DFT results

| compound | symmetry | method | volume per atom [Å3/atom] | experiment |
|---|---|---|---|---|
| BaIrSn3 | I4mm | r2SCAN meta-GGA | 26.6 | - |
| TeIBr | P21/c | optB86b-vdW | 40.2 | - |
| BiSb3O6 | P1, triclinic | rev-vdW-DF2 | 17.9 | - |
| LiHS | Ama2 | vdW-DF3-opt2 | 15.3 | volume = 15.90 Å³/atom (diffraction) |